DFT results

Formula; Space group; System; Method; Remark; Average volume per atom [Å³/atom]; lab value
LiSc4Ru2; R-3m; -; HISS; -; 18.9; -
BaHg2BiSb; P21/m; -; PET-OMat-S (machine-learned potential); -; 33.2; -
molybdenum palladium silicide MoPd5Si4; P4/mmm; -; PBEsol; -; 13.9; -
Al1 B3 N4; Cm; -; r2SCAN+rVV10; -; 8.4; -
Zr6RuIn2; P-62m; -; r2SCAN; -; 22.0; -
Hf-Mo compound Hf7Mo; P4/mmm; -; r2SCAN; -; 21.0; -
Cu12Ga3Ge; Fmm2; -0.5% biaxial strain in the (100) plane; r2SCAN; -; 12.1; -
Ti-Ta-Cu compound Ti3TaCu3; R3m; -; PBEsol; -; 14.8; -
Nb7Ru; Im-3m; +1.5% uniaxial strain along [001]; GFN1-xTB (tight binding); -; 18.2; -
ordered Ag2Ga2.5Al0.5; P4/mmm; -; MACE-MPA-0 (machine-learned potential); -; 17.7; -
scandium palladium antimonide ScPd2Sb; Immm; -; PET-OMat-S (machine-learned potential); -; 18.1; -
Mg3Cd2HgTe6; Cm; -1.5% uniaxial strain along [100]; r2SCAN; -; 34.4; -
arsenic monosulfide (AsS); P63mc; -; r2SCAN+D3(BJ); -; 24.1; AsS (P21/c): volume 25.13 Å³/atom (293 K, diffraction)
Ni-Ag-In compound Ni3Ag6In2; C2/m; -; HSE06; -; 16.1; -
Ba4SnGe3O12; P1; -2% biaxial strain in the (001) plane; r2SCAN; -; 17.0; -
Ba-Y-Pd compound BaYPd4; F-43m; -; PBEsol; -; 19.3; -
Ba1 O3 Sb1; C2/m; +2.25% uniaxial strain along [001]; r2SCAN; -; 15.3; -
CH3N3O2Se; P-1; -; r2SCAN+D3(BJ); -; 11.6; -
palladium bismuth telluride Pd2BiTe; P-6m2; -; HSE06; -; 21.9; -
cesium indium zinc fluoride CsInZnF6; P312; -; PBEsol; -; 19.0; -
Ru-Pt-Ag compound RuPt6Ag3; P3m1; -; PBEsol; -; 15.3; -
Ni5Cu3In4; P3m1; -; r2SCAN; -; 13.9; -
hexagonal tungsten carbide; P-6m2; +3% uniaxial strain along [11-20]; PET-OMat-S (machine-learned potential); -; 10.8; unstrained WC (P-6m2): volume 10.32 Å³/atom (diffraction)
Au-Cu compound Au2Cu; Cmcm; -; r2SCAN; -; 15.7; -
RbLi2BrCl2; Immm; -; r2SCAN+rVV10; -; 23.9; -
L21 Co2FeAl; -; -; PET-OMat-S (machine-learned potential); -; 11.5; -
Ag1 Au1 K2 P2 Rb2; Pm; -0.75% biaxial strain in the (010) plane; MACE-MPA-0 (machine-learned potential); -; 30.0; -
hafnium titanium vanadium telluride HfTiVTe6; P3m1; -0.8% biaxial strain in the (0001) plane; rev-vdW-DF2; -; 26.7; -
TiPt2Al; P4/mmm; -; r2SCAN; -; 14.8; -
FeGa5; I4/mcm; -; HSE12; doubtful; 17.1; -
ordered Ba0.5Ca0.5Mg2Sb2; Cmmm; -; PET-OMAD-S (machine-learned potential); -; 28.5; -
B1 Ga1 N2; P-6m2; at 1 GPa; LDA; doubtful: it relaxed to a cell whose proportions differ from the given one's by over 8%; 11.7; -